DFT-PBEsol gives MgTe (P4₂/mnm, tetragonal) (at 1.5 GPa) (remark: without LO-TO splitting) a highest-frequency Γ mode without LO–TO splitting of 281 cm-1.
DFT-PBEsol gives W₅GeSi₄ (P4/mmm, tetragonal) (remark: without LO-TO splitting) a highest-frequency Γ mode without LO–TO splitting of 287 cm-1.
DFT-r2SCAN gives trigonal BaSi₂ (+5.4% shear strain between [0001] and [1-100]) (remark: without LO-TO splitting) a highest-frequency Γ mode without LO–TO splitting of 411 cm-1. In the lab, BaSi2 (orthorhombic, Pnma) shows a highest zone-centre phonon of 486 cm⁻¹ (film, Raman microscopy).
HISS predicts that galena (PbS) (remark: without LO-TO splitting) has a highest-frequency Γ mode without LO–TO splitting of 23 cm-1. As measured, it has a highest zone-centre phonon of 65 cm⁻¹ (at 300 K).
DFT-r2SCAN gives Fe₅Ni (P4/mmm, tetragonal) (remark: not the ground state; without LO-TO splitting) a highest-frequency Γ mode without LO–TO splitting of 291 cm-1.
PET-OMat-S (machine-learned potential) gives Ti₃Te₂Se (R32, rhombohedral) (remark: without LO-TO splitting) a highest-frequency Γ mode without LO–TO splitting of 273 cm-1.
DFT-PBEsol predicts that SiSn (Cm, monoclinic) (at 3 GPa) (remark: without LO-TO splitting) has a highest-frequency Γ mode without LO–TO splitting of 476 cm-1.
DFT-r2SCAN gives AuAsTe₄ (C2/m, monoclinic) (-1.5% uniaxial strain along [100]) (remark: without LO-TO splitting) a highest-frequency Γ mode without LO–TO splitting of 153 cm-1.
DFT-PBEsol gives Zn₄O₃S (I4̄2m, tetragonal) (remark: without LO-TO splitting) a highest-frequency Γ mode without LO–TO splitting of 488 cm-1.
MACE-MPA-0 (machine-learned potential) gives RbK3Na2P2 (P3m1) (on the lattice of RbK3Na2As2) (remark: without LO-TO splitting) a highest-frequency Γ mode without LO–TO splitting of 149 cm-1.
DFT-PBEsol predicts that Cs₂MoOF₅ (I4mm, tetragonal) (remark: without LO-TO splitting) has a highest-frequency Γ mode without LO–TO splitting of 936 cm-1.
rVV10 predicts that BaPbI (R-3m) (+3% uniaxial strain along [11-20], other dimensions held) (remark: without LO-TO splitting) has a highest-frequency Γ mode without LO–TO splitting of 109 cm-1.
PET-OMat-S (machine-learned potential) gives Pd₈Ga (I4/mmm, tetragonal) (remark: without LO-TO splitting) a highest-frequency Γ mode without LO–TO splitting of 197 cm-1.
rVV10 predicts that Cu2MoBr6 (R-3) (-1.2% biaxial strain in the (0001) plane) (remark: without LO-TO splitting) has a highest-frequency Γ mode without LO–TO splitting of 219 cm-1.
DFT-PBEsol gives MnPd₂Pb (Fm3̄m, cubic) (+2.4% biaxial strain in the (001) plane) (remark: without LO-TO splitting) a highest-frequency Γ mode without LO–TO splitting of 166 cm-1.
DFT-PBEsol gives Hf₂Mn₃Ga (R3̄m, rhombohedral) (+1% biaxial strain in the (0001) plane, other dimensions held) (remark: without LO-TO splitting) a highest-frequency Γ mode without LO–TO splitting of 341 cm-1.
DFT-PBEsol predicts that In₂GaSbAs₂ (Imm2, orthorhombic) (remark: without LO-TO splitting) has a highest-frequency Γ mode without LO–TO splitting of 244 cm-1.
DFT-r2SCAN predicts that TlPF6 (R-3m) (-0.8% biaxial strain in the (0001) plane) (remark: without LO-TO splitting) has a highest-frequency Γ mode without LO–TO splitting of 798 cm-1.
DFT-r2SCAN predicts that Ba3Lu4O9 (R3) (+1.5% shear strain between [1-100] and [0001]) (remark: without LO-TO splitting) has a highest-frequency Γ mode without LO–TO splitting of 685 cm-1.
DFT (LDA) predicts that BaSrO₄ (Cmmm, orthorhombic) (-0.5% biaxial strain in the (100) plane) (remark: without LO-TO splitting) has a highest-frequency Γ mode without LO–TO splitting of 961 cm-1.
PET-OMAD-S (machine-learned potential) predicts that Y3AuZn2 (P-3m1) (remark: without LO-TO splitting) has a highest-frequency Γ mode without LO–TO splitting of 158 cm-1.
DFT-PBEsol predicts that Cd3HgSe2Te2 (P3m1) (remark: without LO-TO splitting) has a highest-frequency Γ mode without LO–TO splitting of 186 cm-1.
DFT-r2SCAN gives CaTl₂I₄ (C2/m, monoclinic) (at 3 GPa) (remark: without LO-TO splitting) a highest-frequency Γ mode without LO–TO splitting of 202 cm-1.
MACE-MPA-0 (machine-learned potential) gives CrMn₂Ni (Fm3̄m, cubic) (remark: without LO-TO splitting) a highest-frequency Γ mode without LO–TO splitting of 230 cm-1.
GAM gives Y₂Se₂Te (Immm, orthorhombic) (remark: without LO-TO splitting) a highest-frequency Γ mode without LO–TO splitting of 174 cm-1.
DFT-r2SCAN predicts that TaNb₅S₆ (P3̄1m, trigonal) (+3% biaxial strain in the (0001) plane, other dimensions held) (remark: without LO-TO splitting) has a highest-frequency Γ mode without LO–TO splitting of 341 cm-1.
DFT-PBEsol predicts that A15 V₃Au (-1.6% biaxial strain in the (110) plane) (remark: without LO-TO splitting) has a highest-frequency Γ mode without LO–TO splitting of 258 cm-1.
DFT-r2SCAN predicts that Cr₃MnIn₂ (P4mm, tetragonal) (remark: doubtful; without LO-TO splitting) has a highest-frequency Γ mode without LO–TO splitting of 209 cm-1.
DFT-HSE06 gives MgAlIn₂ (I4̄m2, tetragonal) (remark: without LO-TO splitting) a highest-frequency Γ mode without LO–TO splitting of 194 cm-1.
DFT-r2SCAN predicts that MgZn₅S₂Se₄ (Cm, monoclinic) (-1% uniaxial strain along [001]) (remark: without LO-TO splitting) has a highest-frequency Γ mode without LO–TO splitting of 352 cm-1.
DFT-HSE06 gives Ti2TaMo3 (Cmmm) (remark: without LO-TO splitting) a highest-frequency Γ mode without LO–TO splitting of 259 cm-1.
DFT-r2SCAN gives Ni3Sn-type Ni₃In (-2.4% uniaxial strain along [1-100]) (remark: without LO-TO splitting) a highest-frequency Γ mode without LO–TO splitting of 273 cm-1.